Computed values

Formula	Space group	Case	Method	Remark	Ionisation energy [eV]	expt.
RbCl$_{3}$	P-1	(100) surface, 11.0-Å-thick slab	HSE12s	-	8.01	-
Co$_{2}$Ge$_{3}$O$_{8}$	C2/m	(110) surface, 14.7-Å-thick slab	DFT (r2SCAN)	-	6.14	-
SrZnAsF	P4/nmm	(100) surface, 8.1-Å-thick slab	DFT-PBEsol	-	3.65	-
calcium stannate	R-3	(10-11) surface, 9.1-Å-thick slab	r2SCAN+rVV10+SOC	-	5.24	CaSnO3 (Pnma): ionisation energy = 8.207 eV (film, 17 nm, in situ UPS)
ThTlTe$_{2}$Br	P2$_{1}$/m	(100) surface, 9.1-Å-thick slab	DFT (r2SCAN)	-	6.08	-
Ag$_{2}$HgSiSe$_{4}$	I-42m	(100) surface, 14.6-Å-thick slab	DFT-PBEsol	-	5.80	-
Rb$_{4}$KI$_{5}$	I4/mmm	(001) surface, 18.1-Å-thick slab	DFT (LDA)	-	5.84	-
tolovkite (IrSbS)	-	(001) surface, 9.0-Å-thick slab	hybrid DFT (HSE06)	-	5.25	-
lithium aluminum selenide	I-42d	(110) surface, 8.3-Å-thick slab	DFT-PBEsol	-	6.13	-
HgZnSe$_{2}$	I-42d	(110) surface, 10.4-Å-thick slab	DFT-PBEsol	-	5.47	-
lithium thioindate	Pna2$_{1}$	(100) surface, 13.8-Å-thick slab	DFT-PBEsol	-	5.98	-
BaCF	C2/m	(010) surface, 10.8-Å-thick slab	r2SCAN+rVV10	-	4.15	-
InGeTe$_{3}$	R-3	2D sheet, 1-layer slab	rVV10	-	5.37	-
Hf$_{3}$S$_{2}$Se$_{3}$Te	Cm	2D sheet, 1-layer slab	DFT (LDA)	doubtful	5.23	-
Sc$_{2}$InAlN$_{4}$	P4mm	(110) surface, 6.7-Å-thick slab	DFT-PBEsol	-	3.90	-
Mg$_{2}$AuGaSe$_{4}$	I-42m	(100) surface, 14.8-Å-thick slab	DFT (LDA)	-	5.99	-
BaSrCrO$_{4}$	P2$_{1}$/m	(010) surface, 8.7-Å-thick slab	DFT-PBEsol	-	2.98	-
HoSF	P4/nmm	(100) surface, 3.7 Å film	HSE12s	-	7.11	-
Ba$_{2}$FeBiO$_{6}$	Fm-3m	(110) surface, 5.8-Å-thick slab	DFT-PBEsol	not the ground state	5.01	-
Ga3PAs2	C2	(100) surface, 5.9 Å film	DFT-PBEsol	-	5.09	-
NaLi$_{4}$NBr$_{2}$	R-3m	(11-20) surface, 3.8-Å-thick slab	HSE12s	-	3.94	-
Ca4BiTe2I	I4/mmm	(100) surface, 12.7 Å film	DFT-PBEsol	-	4.14	-
CdHg4SeTe4	Imm2	(010) surface, 9.1 Å film	HISS	-	5.71	-
Y$_{2}$AuCuSi$_{2}$	P-6m2	(11-20) surface, 4.2-Å-thick slab	DFT (r2SCAN)	-	4.10	-
bismuth telluride	-	neutral Bi vacancy (VBi) (5-fold site) in a sheet, supercell size: 30 atoms	DFT-PBEsol	-	4.52	-
CdHgSSe	Pmn21	(100) surface, 8.5 Å film	DFT-PBEsol	-	5.74	-
AcHO2	P21/m	(100) surface, 8.7 Å film	r2SCAN+D3(BJ)-ATM	-	4.61	-
barium thioaluminate	-	(100)-oriented film, approximately 8 Å thick, indexed in the unit cell of the ordered structure	DFT-PBEsol	-	6.29	-
Sn$_{2}$PtS$_{4}$Se$_{2}$	-	neutral Sn vacancy (VSn) (next to 3 S and 3 Se) in a sheet, supercell size: 27 atoms	hybrid DFT (HSE06)	doubtful	6.52	-
SrAg2GeS4	I222	(001) surface, 3.8 Å film	DFT (r2SCAN)	-	5.77	-
K$_{2}$LiInAs$_{2}$	Cmce	(110) surface, 9.9-Å-thick slab	DFT-PBEsol	-	3.60	-
Mn$_{2}$NiO$_{8}$	P-3	2D sheet, 3 monolayers	MS-B86bl	-	7.71	-